Calculated properties

| Formula | Space group | System | Functional | Remark | Result | observed |
|---|---|---|---|---|---|---|
| CsMg4Bi3 | P4/mmm | neutral cesium vacancy (VCs), 32-atom supercell | PBEsol+D3(BJ) | - | computed largest gap near EF 0.672 eV; computed ε(lowest unoccupied) − ε(highest occupied) 0.000 eV | - |
| W | Pm-3n | nickel substitutional (NiW) (12-fold site), substituted fraction x = 1/32 | MS2 | - | density of states within about 0.4 eV of the Fermi energy 0.469 states/eV per atom | - |
| CoCu3In6(11-20) | P3m1 | 8.9 Å slab | DFT (PBEsol) | - | workfunction 4.35 eV | - |
| Cu2O(100) | Cmcm | 7.4 Å slab | HSE12s | - | computed bandgap energy 2.58 eV | bulk Cu2O (cuprite, Pn-3m): band gap 2.17 eV (single crystal, 1.2 K, optical absorption) |
| La2Sc3(11-20) | R-3m | 5.1 Å slab | hybrid DFT (HSE06) | doubtful: it includes the strain energy of another functional's geometry | surface energy per unit area 1.03 J/m2 | - |
| KNa2AsO4 | I-42m | - | SevenNet-0 (machine-learned potential) | - | enthalpy of formation -1.75 eV atom⁻¹ | - |
| RhPt2Sn4 | R-3m | (10-11) surface, 10.9 Å film | DFT (PBEsol) | - | workfunction 4.33 eV | - |
| Nb2Pt2Ag5Pd3 | Cm | - | LDA (VWN) | - | computed bandgap energy 0.00 eV | - |
| MgSc2Pd4Sn(11-20) | R-3m | 4.6 Å slab | DFT (r2SCAN) | - | workfunction 3.77 eV | - |
| Au6In3Sb2 | P2_1/c | - | r2SCAN+D3(BJ)-ATM | - | computed bandgap energy 0.00 eV | - |
| Ti2Mo | I4/mmm | (001) surface, 14.1 Å film | DFT (LDA) | - | density of states within about 0.2 eV of the Fermi energy 1.649 states/eV per atom | - |
| Cd3B2O6 | P-1 | neutral B vacancy (site 1 of 2), 44-atom cell, from the pure elements | DFT (PBEsol) | - | ΔEf 8.64 eV | - |
| BaCuAs | P2_13 | lanthanum atom occupying a barium lattice site (LaBa), substituted fraction x = 1/16 | MACE-MPA-0 (machine-learned potential) | - | substitution energy E_sub 0.03 eV | - |
| Ru6RhAl7 | P4/mmm | manganese atom occupying a ruthenium lattice site (MnRu) (site 3 of 3), x_Mn = 16.7% | PBEsol+DMFT | - | maximum dynamically screened moment of a d shell in the paramagnetic state 2.479 μ_B; max. instantaneous d moment 2.902 μ_B | - |
| Hf7ZrC2N2 | C2 | - | DFT (PBEsol) | - | density of states within about 0.4 eV of the Fermi energy 0.477 states/eV per atom; E_mix (ref. Zr4CN and Hf4CN, both I-4m2) -2.957 meV atom⁻¹ | - |
| TiS3 | P2_1/m | bismuth atom occupying a titanium lattice site (BiTi), substituted fraction x = 1/8 | r2SCAN+D3(BJ) | doubtful | cell spin magnetic moment 1 μ_B | - |
| NaC2O2 | P2_1/c | neutral sodium vacancy (VNa), 40-atom supercell, referenced to the pure elements | SCAN+rVV10 | doubtful: it includes the strain energy of another functional's geometry | ΔEf 4.11 eV | - |
| rock-salt SrO | Fm-3m | Hf substituting for Sr, 1 in 16 | SOGGA11 | doubtful: the moment doesn't fit the electron count, so bands are partly filled on this k-mesh | computed largest gap near EF 3.232 eV; computed ε(lowest unoccupied) − ε(highest occupied) 0.000 eV | undoped SrO (Fm-3m): band gap 5.8 eV |
| MnTe2 | P-3m1 | iron atom occupying a manganese lattice site (FeMn), substituted fraction x = 1/9 | SCAN+rVV10 | doubtful: it includes the strain energy of another functional's geometry | substitution energy E_sub 1.22 eV | - |
| CdHg3S4 | Pm-3m | - | DFT (r2SCAN) | - | reflectivity at 589 nm 32.84 %; index of refraction at 589 nm 3.633; index of refraction at 193 nm 1.228; extinction coefficient at 193 nm 1.524 | - |
| CrNi5Zn4(110) | P4/mmm | 7.3 Å slab | r2SCAN+rVV10 | doubtful: it includes the strain energy of another functional's geometry | surface energy per unit area 2.33 J/m2 | - |
| Ti5Se4(001) | I4/m | 6.9 Å slab | BEEF-vdW | - | workfunction 4.00 eV | - |
| SrLaAsS(11-20) | R3m | 8.6 Å slab | DFT (PBEsol) | - | computed bandgap energy 0.86 eV | - |
| InGa3PAs3(010) | P1 | 4.0 Å slab | DFT (r2SCAN) | - | EA 3.54 eV | - |
| KCaBr3(11-20) | R-3 | 7.6 Å slab | DFT (PBEsol) | - | computed lowest direct bandgap 4.372 eV | - |
| Ti4SnPN2 | P-6m2 | - | rev-vdW-DF2 | - | density of states within about 0.2 eV of the Fermi energy 0.549 states/eV per atom | - |
| La2AsSb(110) | P4/mmm | 18.9 Å slab | DFT (r2SCAN) | - | surface energy per unit area 0.54 J/m2 | - |
| Au2Cu | I4/mmm | (001) surface, 22.9 Å film | DFT (LDA) | doubtful | density of states within about 0.2 eV of the Fermi energy 0.263 states/eV per atom | - |
| NbMo2ReS8 | Pmm2 | I substituting for S (next to 1 Mo and 2 Nb), 1 in 16 | rVV10 | - | substitution energy E_sub 0.80 eV | - |
| gurimite (Ba3V2O8) | - | germanium atom occupying a vanadium lattice site (Ge_{V}), substituted fraction x = 1/8 | hybrid DFT (HSE06) | - | computed largest gap near EF 4.133 eV; cell spin magnetic moment 1 μ_B; largest single-site spin moment (m_max) 0.634 μ_B | undoped Ba3V2O8 (rhombohedral, R-3m): optical gap 4.0 eV (fundamental absorption boundary, optical absorption) |
| CsLaCdTe3 | Cmcm | neutral lanthanum vacancy (VLa), 36-atom supercell, referenced to the pure elements | DFT (r2SCAN) | - | ΔEf 7.34 eV | - |
| Mo2CoNi2Si4 | P-3m1 | - | DFT (LDA) | - | density of states within about 0.2 eV of the Fermi energy 0.980 states/eV per atom | - |